C66: calculated and measured

### Mo5SiB2 (I4/mcm)
| source | value | notes |
|---|---|---|
| r²SCAN | 148 GPa | calculated |
| expt. | 143 GPa | single crystal |

### CeRhIn5 (P4/mmm)
| source | value | notes |
|---|---|---|
| GGA-PBEsol | 41.7 GPa | calculated |
| vdW-DF2 | 24.8 GPa | calculated |
| revPBE+D3 | 43.2 GPa | calculated |
| AM05 | 42.2 GPa | calculated |
| LDA | 43 GPa | calculated |
| r²SCAN+D4 | 40.6 GPa | calculated |
| optB88-vdW | 36.1 GPa | calculated |
| r²SCAN+rVV10 | 41.4 GPa | calculated |
| expt. | 41.8 GPa | tetragonal HoCoGa5 type, single crystal, 300 K, resonant ultrasound spectroscopy |

### AlB2-type ZrB2
| source | value | notes |
|---|---|---|
| revPBE+D3 | 278 GPa | calculated |
| r²SCAN | 260 GPa | calculated |
| GGA-PBE | 252 GPa | calculated |
| GGA-PBEsol | 264 GPa | calculated |
| PBE0 | 282 GPa | calculated |
| LDA | 271 GPa | calculated |
| HSE | 276 GPa | calculated |
| vdW-DF3-opt2 | 254 GPa | calculated |
| expt. | 255.4 GPa | single crystal, 300 K, rectangular parallelepiped resonance |

### rutile SnO2 (P42/mnm)
| source | value | notes |
|---|---|---|
| PBE0 | 207 GPa | calculated |
| GGA-PBE | 178 GPa | calculated |
| GGA-PBEsol | 192 GPa | calculated |
| LDA | 205 GPa | calculated |
| HSE | 206 GPa | calculated |
| r²SCAN+rVV10 | 210 GPa | calculated |
| AM05 | 189 GPa | calculated |
| r²SCAN | 205 GPa | calculated |
| expt. | 207.4 GPa | single crystal |
| expt. | 207 GPa | single crystal, ultrasonic pulse superposition |

### wurtzite AlN (P63mc)
| source | value | notes |
|---|---|---|
| AM05 | 122 GPa | calculated |
| vdW-DF-cx | 122 GPa | calculated |
| GGA-PBE | 123 GPa | calculated |
| PBE+D3 | 123 GPa | calculated |
| r²SCAN | 135 GPa | calculated |
| PBE0 | 134 GPa | calculated |
| GGA-PBEsol | 121 GPa | calculated |
| HSE | 133 GPa | calculated |
| expt. | 135 GPa | wurtzite, 300 K, obtained as (C11-C12)/2 |
| expt. | 131 GPa | single crystal, ultrasonic pulse-echo |
| expt. | 130 GPa | - |

### magnesite (MgCO3)
| source | value | notes |
|---|---|---|
| LDA | 98.3 GPa | calculated |
| rev-vdW-DF2 | 91.1 GPa | calculated |
| HSE | 91.7 GPa | calculated |
| GGA-PBE | 82.6 GPa | calculated |
| r²SCAN+D3 | 98.9 GPa | calculated |
| PBE0 | 91.9 GPa | calculated |
| r²SCAN | 96 GPa | calculated |
| BEEF-vdW | 84 GPa | calculated |
| expt. | 93 GPa | Brillouin scattering |

### chalcopyrite AgGaS2 (I-42d)
| source | value | notes |
|---|---|---|
| RPBE | 29.4 GPa | calculated |
| revPBE+D3 | 29.6 GPa | calculated |
| GGA-PBE | 32.5 GPa | calculated |
| r²SCAN | 33 GPa | calculated |
| PBE0 | 33.9 GPa | calculated |
| HSE | 33.8 GPa | calculated |
| revPBE | 30.4 GPa | calculated |
| GGA-PBEsol | 35.8 GPa | calculated |
| expt. | 30.8 GPa | tetragonal, single crystal, 298 K |
| expt. | 31.4 GPa | average of published measurements |

### rutile TiO2 (P42/mnm)
| source | value | notes |
|---|---|---|
| GGA-PBEsol | 229 GPa | calculated |
| LDA | 245 GPa | calculated |
| r²SCAN+D4 | 242 GPa | calculated |
| PBE0 | 244 GPa | calculated |
| GGA-PBE | 212 GPa | calculated |
| HSE | 243 GPa | calculated |
| r²SCAN | 237 GPa | calculated |
| HSEsol | 256 GPa | calculated |
| expt. | 194.77 GPa | rutile, single crystal, 298 K |
| expt. | 194 GPa | rutile, single crystal, 293 K |
| expt. | 194.8 GPa | rutile, single crystal, 298 K, adiabatic |

### wurtzite CdSe (P63mc)
| source | value | notes |
|---|---|---|
| r²SCAN | 14.3 GPa | calculated |
| GGA-PBEsol | 14.3 GPa | calculated |
| LDA | 15.1 GPa | calculated |
| r²SCAN0 | 15.7 GPa | calculated |
| HSE | 15.7 GPa | calculated |
| PBE0 | 15.8 GPa | calculated |
| B3LYP | 16.1 GPa | calculated |
| GGA-PBE | 13.9 GPa | calculated |
| expt. | 14 GPa | hexagonal, class 6mm |
| expt. | 14.3 GPa | hexagonal, 298 K, ultrasound |
| expt. | 14.41 GPa | single crystal, 298 K |

### calcite CaCO3
| source | value | notes |
|---|---|---|
| r²SCAN | 46.8 GPa | calculated |
| HSEsol | 48.8 GPa | calculated |
| PBE0 | 47 GPa | calculated |
| BLYP | 44.1 GPa | calculated |
| vdW-DF3-opt2 | 47.5 GPa | calculated |
| GGA-PBE | 43.7 GPa | calculated |
| GGA-PBEsol | 45.6 GPa | calculated |
| LDA | 49.4 GPa | calculated |
| expt. | 46 GPa | Brillouin scattering |
| expt. | 43.3 GPa | calcite, single crystal |

### hexagonal close-packed Re
| source | value | notes |
|---|---|---|
| HSE | 213 GPa | calculated |
| rVV10 | 168 GPa | calculated |
| RPBE | 167 GPa | calculated |
| PBE+D3 | 182 GPa | calculated |
| GGA-PBEsol | 183 GPa | calculated |
| LDA | 188 GPa | calculated |
| PBE0 | 235 GPa | calculated |
| r²SCAN | 182 GPa | calculated |
| expt. | 171.4 GPa | hexagonal, single crystal, 298 K |

### α-TeO2 (P41212)
| source | value | notes |
|---|---|---|
| r²SCAN | 60.6 GPa | calculated |
| expt. | 66 GPa | paratellurite, single crystal, constant electric field |
| expt. | 66.8 GPa | paratellurite, single crystal, 293 K |
| expt. | 65.9 GPa | tetragonal, single crystal, 298 K |